DFT results

Si₂GeSn in Pmm2, No. 25, (001) plane strained biaxially by +2% by PET-MAD-S 1.6 (machine-learned potential) (remark: without LO-TO splitting) => highest-frequency Γ mode without LO–TO splitting 436 cm⁻¹
Ta₂NbP₃ in P6̄2m, No. 189 by PET-OMat-S (machine-learned potential) => minimum optical phonon frequency ω_min at the Γ point (imaginary modes negative) 18.13 cm⁻¹
WMoSeTe3 in P3m1, -0.8% biaxial strain in the (0001) plane by rev-vdW-DF2 => strain energy 1.709 meV per atom, mean biaxial stress (tension positive) -1.372 GPa
CaMnB₄C₄ in P4/m, No. 83 by DFT-PBEsol => average volume per atom 9.7 Å³ per atom
AlB3N4 in C2/m by PBE+D3(BJ) => computed band gap Eg 2.02 eV
Be₃ZnO₄ in I4̄2m, No. 121 by MACE-MPA-0 (machine-learned potential) => VRH shear modulus G 101.8 GPa, isotropic Young's modulus in the Voigt–Reuss–Hill (VRH) scheme 257.1 GPa, elastic stiffness constant C11 275.9 GPa, elastic stiffness constant C12 140.0 GPa, elastic stiffness constant C13 139.6 GPa, elastic stiffness constant C33 236.2 GPa
RuIrCuNi in P4mm by DFT-PBEsol => computed band gap Eg 0.00 eV
SnCuO₂, sheet, uniaxial Δa/a0 = +1.6% at fixed transverse dimensions, with a the shortest lattice vector by DFT-PBE (remark: doubtful) => work function φ 5.20 eV
HfZrAs3Se in P4mm by DFT (LDA) (remark: without LO-TO splitting) => highest-frequency Γ mode without LO–TO splitting 242 cm⁻¹
Al₂Ga₃N₅ in R3m, No. 160 by DFT-PBEsol => electron effective mass m* 0.21 m0
In₄As₃Sb in Cm, No. 8, uniaxially strained by +0.8% along [100] by DFT-PBEsol => average volume per atom 29.9 Å³ per atom
MnTi₂O₄ spinel by PET-OMat-S (machine-learned potential) => average volume per atom 11.6 Å³ per atom
BaBi2Te4, sheet by DFT (r2SCAN) => electron effective mass m* 0.14 m0
ReMoS₂Te₂ in P3m1, No. 156 by rVV10 => density ρ 7.587 g cm⁻³, average nearest-neighbour interatomic distance 2.550 Å, lattice parameter a 3.385 Å, c lattice constant 13.26 Å, mean Re-site bond distance (CN = 6) 2.610 Å
Hf₃ZrO₈ in P4/mmm, No. 123 by DFT-PBE => lattice parameter a 3.604 Å, c lattice constant 10.19 Å, density ρ 9.463 g cm⁻³, average nearest-neighbour interatomic distance 2.206 Å
ZrO2 in P42/nmc by DFT-PBEsol (remark: doubtful) => static dielectric constant ε0 50.0; vs observed: static permittivity 26 (tetragonal, ceramic, 298 K, at 100 kHz)
cubic strontium zirconate in Pm3̄m, No. 221 by DFT-PBE => bulk modulus K 152 GPa; vs observed: SrZrO3 (Pnma): bulk modulus 157 GPa (powder, quoted from McKnight et al. and Knight and Bull)
Li₃Hf₂Ir₃B in R3m, No. 160 by PET-OMat-S (machine-learned potential) => average volume per atom 13.9 Å³ per atom
theta-alumina, uniaxially strained by +2.4% along [001] by rigid-ion Morse (force field) => average volume per atom 8.9 Å³ per atom; vs observed: unstrained Al2O3 (C2/m): volume 9.37 Å³/atom (diffraction)
In4Al2P5Sb in Pm by HSE06@PBE => computed direct gap Eg,dir 0.976 eV
HfMoO4 in Pc by MACE-MPA-0 (machine-learned potential) => average volume per atom 11.6 Å³ per atom
bismuth antimonate in Cmmm, No. 65 by MACE-MPA-0 (machine-learned potential) => average volume per atom 14.7 Å³ per atom; vs observed: BiSbO4 (C2/c): volume 12.86 Å³/atom (293 K, diffraction)
ScInAl2N4 in I-4 by DFT (LDA) (remark: without LO-TO splitting) => highest-frequency Γ mode without LO–TO splitting 685 cm⁻¹
WMoAl10 in P312, at 8 GPa by DFT-PBE => average volume per atom 14.6 Å³ per atom
CSi₃ in R3, No. 146 by PET-OMAD-S (machine-learned potential) => average volume per atom 14.5 Å³ per atom
TaNbP₂ in Imm2, No. 44 by SevenNet-0+D3(BJ) (machine-learned potential) => bulk modulus K 213 GPa
CaAgMnF₆ in C2/c, No. 15 by PBE+U => E_form -2.90 eV atom⁻¹
FeCo₂Pd in P4/mmm, No. 123, fixed FeCo₂Ni cell by DFT (LDA) => magnetic moment 1.47 μ_B/atom
ZrTaNb₂N₄ in R3̄m, No. 166, at a pressure of 4 GPa by vdW-DF-cx => DOS within ~0.2 eV of EF 0.387 states/eV per atom
Sn₃CdS₄ in C2/m, No. 12 by rev-vdW-DF2 (remark: doubtful: the gap is so narrow that the bands may be inverted) => orientationally averaged effective hole mass (harmonic average) 0.243 m0
Cd₃Se₂Te in Cmc2₁, No. 36, (010) plane strained biaxially by -2% by DFT-PBEsol => average volume per atom 29.4 Å³ per atom
Sn₃C₂Ge in P3m1, No. 156 by r2SCAN+rVV10 => average volume per atom 20.1 Å³ per atom